First-principles data

Compound	Space group	System	Theory	Remark	Result	lab value
orthorhombic ZrVN	Pmn2_1, #31	-	MACE-MPA-0 (machine-learned potential)	-	shear modulus (VRH average) 61.63 GPa; Hill Young's modulus E_H 166.1 GPa; Voigt-Reuss-Hill Poisson ratio ν_VRH 0.347; longitudinal sound velocity v_l (polycrystalline) 6.347 km s⁻¹; v_t (polycrystal) 3.069 km s⁻¹; θ_D^el 434.4 K	-
zinc-blende CuCl	F-43m	+0.75% biaxial strain in the (110) plane	PBE+D3(BJ)	without LO-TO splitting	ω_max(Γ) 167 cm^-1	unstrained CuCl (F-43m): highest zone-centre phonon 166 cm⁻¹ (4.2 K, inelastic neutron scattering)
monoclinic YIn5N6	C2/m, #12	lattice parameters set to YSc5N6 values	rev-vdW-DF2	doubtful	directionally averaged hole effective mass (harmonic mean) 0.511 m₀	-
CrSBr	Pmmn	-1.6% uniaxial strain along [001]	rSCAN	-	largest single-site spin moment (m_max) 2.876 Bohr magnetons	unstrained CrSBr (orthorhombic FeOCl-type, Pmmn): ordered moment 3.09 μB (for Cr, 1.8 K, neutron powder diffraction)
GeBi4Te7	P-3m1	at 3 GPa	DFT (LDA)	-	directionally averaged hole effective mass (harmonic mean) 0.041 m₀	-
monoclinic silicon(IV) oxide	C2, #5	-	DFT-PBE	-	volume 17.4 A^3/atom	SiO2 (P3221): volume 12.56 Å³/atom (diffraction)
titanium(III) nitride	-	+0.5% [001] uniaxial strain	PET-OMat-S (machine-learned potential)	without LO-TO splitting	ω_max(Γ) 488 cm^-1	-
InGaTe2	-	sheet	WC	doubtful	m_e* 0.12 m₀	-
trigonal WMoS3Se	P3m1, #156	-2.4% [0001] uniaxial strain	PBE+D3(BJ)	-	avg. transverse strain ε_T 0.123 %	-
monoclinic InGa3Al2N6	Cm, #8	under biaxial strain of +0.75% in the (001) plane	SevenNet-0 (machine-learned potential)	-	E_strain 1.527 meV atom⁻¹; mean in-plane stress (negative in compression) 2.692 GPa	-
tetragonal barium ferroniobate	P4/mmm, #123	under biaxial strain of +2.4% in the (001) plane	DFT-PBEsol	-	net spin moment 0.41 Bohr magnetons per atom	-
tetragonal Sr3ZnFe2O6	P4/mmm, #123	-	DFT-PBEsol	-	density of states within about 0.4 eV of the Fermi energy 0.388 states/eV per atom; spin polarization P close to the Fermi level -69.93 %; largest single-site spin moment (m_max) 2.821 Bohr magnetons	-
tetragonal K2CdF2Br2	P4/mmm, #123	lattice parameters set to K2CdF2I2 values	rev-vdW-DF2	-	m_e* 0.47 m₀	-
famatinite Ga0.75Al0.25As	-	+1.5% equibiaxial strain in (100), other strain components zero	DFT (r2SCAN)	-	E_strain 4.859 meV atom⁻¹; mean in-plane stress (negative in compression) 2.350 GPa	-
Rb2PbSeSO6	R-3m	-	DFT-PBE	-	directionally averaged hole effective mass (harmonic mean) 7.453 m₀	-
orthorhombic Ta2W3	Fmmm, #69	under biaxial strain of -1.2% in the (010) plane	EAM (force field)	-	E_strain 6.874 meV atom⁻¹; mean in-plane stress (negative in compression) -5.671 GPa	-
tetragonal NaPtGe3	I4mm, #107	lattice parameters set to SrPtGe3 values	DFT-PBEsol	doubtful	density of states within about 0.2 eV of the Fermi energy 0.390 states/eV per atom	-
orthorhombic WMo6	Fmmm, #69	-	DFT-PBEsol	-	longest center-to-vertex distance in the Mo coordination polyhedron 2.724 Å	-
trigonal ordered MoS0.5Se1.5	P-3m1, #164	P-3m1 ordering, 20% unlike pairs	GFN1-xTB (tight binding)	doubtful: it relaxed to a cell whose proportions differ from the given one's by over 8%	theoretical bandgap energy 0.31 eV	-
cubic Li2MgPb	Fm-3m, #225	-	DFT-PBEsol	-	C44 41.20 GPa; Voigt-Reuss-Hill Poisson ratio ν_VRH 0.243	-
cubic Mn3CuZn4	Im-3m, #229	-	DFT-PBE	-	volume 13.6 A^3/atom	-
trigonal HfZrSnSe6	P3m1, #156	under biaxial strain of +2% in the (0001) plane	GLLB-SC	-	theoretical minimum direct band gap 1.553 eV	-
trigonal CoIr2Si6	P-3m1, #164	-	PET-OMat-S (machine-learned potential)	-	B_0 172 GPa	-
PbFe2TiO6	R3	-	PET-OMat-S (machine-learned potential)	-	B_0 145 GPa	-
orthorhombic ordered AlAs0.75Sb0.25	Pmm2, #25	-2.4% equibiaxial strain in (100), other strain components zero	PET-MAD-S 1.6 (machine-learned potential)	without LO-TO splitting	ω_max(Γ) 391 cm^-1	-
SrVO2Se	P4/mmm	on the lattice of SrNbO2Se	DFT-PBEsol	doubtful	spin polarization P close to the Fermi level 92.76 %; largest single-site spin moment (m_max) 0.957 Bohr magnetons	-
TiCo2	P63/mmc	-	DFT-PBEsol	-	volume 11.8 A^3/atom	TiCo2 (Fd-3m): volume 12.55 Å³/atom (diffraction)
MgAl4SnN6	Cm	-	PET-OMAD-S (machine-learned potential)	-	volume 11.5 A^3/atom	-
hexagonal InScS3	P6_3/mmc, #194	-	B3LYP	-	theoretical minimum direct band gap 2.485 eV	-
trigonal HfPbCSn	P3m1, #156	lattice parameters set to GePbCSn values	DFT-PBEsol	-	density of states within about 0.2 eV of the Fermi energy 0.638 states/eV per atom	-
cubic Li3Au	Fm-3m, #225	-	vdW-DF2	-	B_0 37 GPa	-
hexagonal zirconium(III) nitride	P6_3/mmc, #194	-3% [1-100] uniaxial strain	PW91	without LO-TO splitting	ω_max(Γ) 628 cm^-1	-